First-principles data

ordered Y3Sc0.5In0.5N4 (space group P2/m) was studied in r²SCAN+rVV10, where its mean atomic volume equals 14 Å³/atom.

Pd2Ni3B2 (space group C2/m) was studied in r²SCAN, where its DOS within ~0.2 eV of E_F equals 0.427 states/eV per atom.

C7H13Cl2N (space group P212121) was studied in PET-OMAD-S+D3(BJ) (machine-learned potential) (remark: without LO-TO splitting), where its highest optical phonon frequency at Γ equals 3042 cm-1.

Within HSEsol, CdCl6CsIr (space group P312) is found to have a computed E_g (direct) of 3.888 eV.

Within r²SCAN, ordered Mg1.5Zn0.5Hf2Co3 (space group Pm) is found to have a computed energy band gap of 0.0 eV.

Within r²SCAN, AuCo2Zr2 (space group Immm) (remark: doubtful: the cells may be in different spin or electronic states, so their differences needn't come from the stated change) is found to have a mass density of 10.02 g/cm^3, a mean nearest-neighbour (NN) spacing of 2.445 Å, a unit-cell parameter a of 4.240 Å, a lattice parameter b of 5.275 Å, a cell length c of 7.366 Å and an average distance from the Au site to its 4 nearest neighbors of 2.627 Å.

B4CCl6O (space group R3m) was studied in LDA (remark: doubtful: the result may have an error that comes from the set-up or the analysis), where its conduction-band effective mass equals 1.90 m₀.

Within BEEF-vdW, ordered CaCd0.5Zn0.5Se2 (space group Fmm2) is found to have a median photon energy of the optical transitions of 4.977 eV.

Within r²SCAN, BeGeLiNaSe4 (space group I-4) (+0.5% uniaxial strain along [001]) is found to have a conduction-band effective mass of 0.69 m₀.

Within r²SCAN, Ga3In4P6Sb (space group R3m) (on the lattice of In4Ga3As6Sb) is found to have a computed energy band gap of 0.0 eV.

Within r²SCAN, nickel digermanide (space group Cmce) (+2% biaxial strain in the (010) plane, other dimensions held) is found to have a mean nearest-neighbour (NN) spacing of 2.516 Å, a smallest first-neighbour distance of germanium of 2.512 Å and a longest Ge bond length in the first coordination shell of 3.117 Å.

tetragonal dimolybdenum boride was studied in GGA-PBEsol, where its mean atomic volume equals 12 Å³/atom. Experiment gives it a volume of 12.15 Å³/atom (diffraction).

Within HLE17, sulfuryl dichloride (space group Fdd2) (at 1 GPa) (remark: doubtful) is found to have a direction-averaged hole mass m_h (harmonic mean) of 7.716 m₀.

Al3NiTi (space group P3m1) was studied in HSE, where its DOS within ~0.2 eV of E_F equals 0.471 states/eV per atom.

Within r²SCAN, Hf3OSi (space group Cmcm) (at 1.5 GPa) is found to have a DOS within ~0.2 eV of E_F of 0.260 states/eV per atom.

Hf2Zr4MnSn2 (space group Amm2) was studied in MACE-MPA-0 (machine-learned potential) (remark: doubtful: it relaxed to a cell whose proportions differ from the given one's by over 8%), where its lowest zone-center optical phonon frequency (negative if imaginary) equals 54.26 cm-1.

CoIr5Ni2 (space group I4/mmm) was studied in MS2, where its net magnetic moment μ equals 0.6 Bohr magnetons per atom.

Ga2U (space group P6/mmm) was studied in GGA-PBEsol (remark: doubtful: the cell's symmetry or starting geometry may have kept it from a lower structure), where its net magnetic moment μ equals 0.7 Bohr magnetons per atom. In the lab, it shows a saturation moment per atom of 0.9033 μB (4.2 K, spontaneous magnetization).

Hf2MoSe6 (space group C2/m) was studied in HSE, where its DOS within ~0.2 eV of E_F equals 0.117 states/eV per atom, its spin polarization P close to the Fermi level equals 88.19 % and its maximum spin magnetic moment on a single atom equals 1.791 μ_B.

Within GGA-PBEsol, IrMo (space group Pmma) is found to have a mean atomic volume of 15 Å³/atom.

La2NiCuSi4 (space group Amm2) (-2.4% biaxial strain in the (001) plane) was studied in r²SCAN, where its computed energy band gap equals 0.0 eV.

Within DD-r²SCANH, K2MgCl2I2 (space group I4/mmm) (at 1.5 GPa) is found to have a computed E_g (direct) of 6.389 eV.

NiAgAl2 (space group Fm-3m) was studied in GGA-PBEsol, where its mean atomic volume equals 14 Å³/atom.

purple plague (gold dialuminide) (+1% biaxial strain in the (111) plane) was studied in r²SCAN, where its mean atomic volume equals 18 Å³/atom. Experimentally, unstrained AuAl2 (Fm-3m) has a volume of 18.00 Å³/atom (diffraction).